First-principles data

We ran r2SCAN on Mg2Bi (P6/mmm) and found that its cell volume per atom is 25.9 Å3/atom.
We ran mBJ on Sr2ZrSnO6 (I4/m, #87) and found that its computed Eg^dir is 5.122 eV.
When LuInGa2O6 (P-3m1, #164) is calculated with HSE06, the computed Eg^dir is 3.871 eV.
We ran rev-vdW-DF2 on Ge4SSe3 (Pmm2, #25) (P = 4.5 GPa) and found that its unit-cell parameter a is 3.887 angstrom, its lattice parameter b is 3.899 angstrom, its c-axis length is 10.68 angstrom, its mass density is 5.739 g/cm^3, its average nearest-neighbour interatomic distance is 2.495 angstrom and its shortest Ge–neighbor distance in the first coordination shell is 2.380 angstrom.
When Cs4HfGeCl12 (R-3m) is calculated with PBE (remark: doubtful), the hole effective mass mh* harmonically averaged over directions is 3.075 mₑ.
In the lab, Mn3GaC (Pm-3m) shows a volume of 11.83 Å³/atom (diffraction). When antiperovskite Mn3GaC (non-spin-polarized) is calculated with PBE, the cell volume per atom is 10.8 Å3/atom.
When MnPd2Al (I4/mmm) is calculated with PBEsol (remark: not the ground state), the magnetic moment is 0.00 Bohr magnetons per atom.
When Nb2CN (P3m1) is calculated with PBE, the resistivity–mean free path product in the basal plane is 14.45 10⁻¹⁶ Ω m² and the ρ0λ along c is 5.109 10⁻¹⁶ Ω m².
We ran LDA on W3ReS8 (Pmm2, #25) (+2.4% strain along the [001] axis, no transverse cell relaxation) and found that its density of states within about 0.4 eV of the Fermi energy is 0.219 states/eV per atom.
We ran PBE+D3(BJ) on SnSSe (P-3m1, #164) (-0.8% biaxial strain parallel to (0001)) and found that its cell volume per atom is 23.8 Å3/atom.
We ran WC on A15 Mo3Ga (Pm-3n, #223) and found that its density of states within about 0.2 eV of the Fermi energy is 0.461 states/eV per atom.
We ran PET-OMAD-S+D3(BJ) (machine-learned potential) on InGaSe2 (R3m, #160) (uniaxial [1-100] strain of +3%) and found that its energy relative to the unstrained structure is 4.419 meV/atom and its applied uniaxial stress (σ > 0 for tension) is 1.904 GPa.
When rock-salt yttrium bismuthide is calculated with AM05, the cell volume per atom is 30.5 Å3/atom.
When La2MnFeO6 (Fm-3m) is calculated with PBEsol, the density of states within about 0.2 eV of the Fermi energy is 0.258 states/eV per atom, the spin polarisation in the vicinity of the Fermi level is -98.40 % and the maximum atom-resolved spin moment is 3.403 μ_B.
In experiments on unstrained WP2 (Cmc21), the band gap is 0 eV (a metal, no gap). When tungsten diphosphide (C2/m, #12) (-1.5% biaxial strain parallel to (001)) is calculated with r2SCAN+rVV10, the computed bandgap energy is 0.00 eV.
Experiment gives unstrained Fe3Al (Fm-3m) an ordered moment of 1.46 μB (for Fe, Fe II site, average). When Fe3Al (Fm-3m) (on the lattice of Fe3Ga) is calculated with PBEsol, the density of states within about 0.2 eV of the Fermi energy is 0.903 states/eV per atom, the mean Fermi speed is 2.522 10⁵ m/s, the spin polarisation in the vicinity of the Fermi level is -48.47 % and the maximum atom-resolved spin moment is 2.410 μ_B.